Computed values

At the vdW-DF-cx level, PbFeO(BO₃) (Pnma) shows a spin moment of Fe of 3.41 μB. According to vdW-DF3-opt2, Mn₃Sn (P6₃/mmc) has a bulk modulus of 128 GPa. In the lab, it shows a bulk modulus of 64.5 GPa (hexagonal kagome, antiferromagnetic, single crystal, 300 K, resonant ultrasound spectroscopy). According to HSE06+D3, delafossite CuAlO₂ (R3̄m) has a calculated least direct gap of 3.95 eV. According to MS2, B1 SrO has an energy of formation of -2.77 eV per atom. As measured, it has a formation enthalpy of -589.5 kJ/mol.